Calculated properties

- sodium tantalate (NaTaO3) in R-3, #148: PBEsol energy of formation -2.68 eV/atom; vs experimental value: NaTaO3 (orthorhombic perovskite, Pnma): formation enthalpy = -1378 kJ/mol (powder, 298 K, oxide melt solution calorimetry with thermochemical cycle)
- YScAlN3 in P3m1, #156: PBE (remark: doubtful: it includes the strain energy of another functional's geometry) energy of formation -1.45 eV/atom
- TiTaO4 in P2_1/c, #14: r2SCAN+D3(BJ)-ATM (remark: doubtful: it includes the strain energy of another functional's geometry) energy of formation -3.15 eV/atom
- LiAgTa2O6 in R32, #155: r2SCAN energy of formation -2.56 eV/atom
- In2Ga3AlSb5As in Cm, #8: vdW-DF (remark: doubtful: it includes the strain energy of another functional's geometry) energy of formation -0.13 eV/atom
- LaIr2Si2 in I4/mmm, #139: PBE energy of formation -1.03 eV/atom
- MnCoPtNi in Imma, #74: PBEsol energy of formation -0.09 eV/atom
- GeBiSbSe4 in R3m, #160, nanosheet, 1 layer: rSCAN (remark: doubtful: it includes the strain energy of another functional's geometry) energy of formation -0.26 eV/atom